First-principles data

compound	symmetry	system	experiment	theory	remark	result
ilmenite SnCdO3	R-3	+2.4% axial strain in the [0001] direction	-	LDA	-	conduction-band effective mass 0.15 m₀
Ir2Pt2GeSi3	Pm	-1% biaxial strain in the (001) plane	-	PBE	-	electronic density of states near the Fermi level (within about 0.2 eV) 0.152 states/eV per atom; strain energy 3.203 meV per atom; mean biaxial stress (tension positive) -3.324 GPa
marcasite-type RuP2	-	-	-	PBEsol	-	calculated E_g (direct) 0.975 eV
BiCuAg2	P3m1	-	-	SCAN	-	electronic density of states near the Fermi level (within about 0.2 eV) 0.358 states/eV per atom
ferroelectric orthorhombic HfO2	-	-	HfO2 (P21/c): volume = 11.53 Å³/atom (diffraction)	MACE-MPA-0 (machine-learned potential)	-	average volume per atom 11 Å^3/atom
Sc3AlN4	P-6m2	-	-	PBEsol	-	frequency of the lowest Γ-point optical mode (negative values denote imaginary frequencies) 189.8 1/cm; ⟨ε_∞⟩ 7.200; orientationally averaged refractive index in the long-wavelength limit 2.683
ordered Ta0.5Nb0.5O2	Cmmm	-	-	PET-OMat-S (machine-learned potential)	-	bulk modulus B 232 GPa
CuLaOSe	P4/nmm	-0.5% equibiaxial strain in (110)	-	PBEsol	without LO-TO splitting	ω_max(Γ) 444 1/cm
Ga2PAs	P3m1	-3% biaxial strain in the (10-10) plane	GaP0.5As0.5 (alloy, F-43m): smallest direct gap = 2.04 eV (polycrystal, 1e+17 carriers per cm³, 300 K, electroreflectance)	GW (G₀W₀@PBE)	-	calculated E_g (direct) 1.242 eV
Si6CGe5	P3m1	-	-	PBEsol	-	electronic density of states near the Fermi level (within about 0.4 eV) 0.089 states/eV per atom
In2GaAlSbAs3	Cm	-	-	PBEsol	-	average volume per atom 27 Å^3/atom
Al6Co2RhRu3	Cmmm	-0.8% equibiaxial strain in (001)	-	PBEsol	-	average volume per atom 13 Å^3/atom
MoSTe	R3m	-1.6% biaxial strain in the (0001) plane	-	optB88-vdW	-	strain energy 7.112 meV per atom; mean biaxial stress (tension positive) -3.197 GPa
W5Te8	P-3m1	-	-	PET-OMat-S (machine-learned potential)	-	average volume per atom 24 Å^3/atom
ordered Na0.75Rb0.25F	Imma	Imma-type order, 50% pairs of dissimilar atoms	-	SevenNet-0 (machine-learned potential)	-	highest Γ-point phonon frequency of the simulation cell 368.0 1/cm; ΔE vs. Cmmm order 56.50 meV per atom
ordered YSc0.5In0.5N2	R3m	-4.5% equibiaxial strain in (0001)	-	PBE	-	calculated E_g (direct) 1.044 eV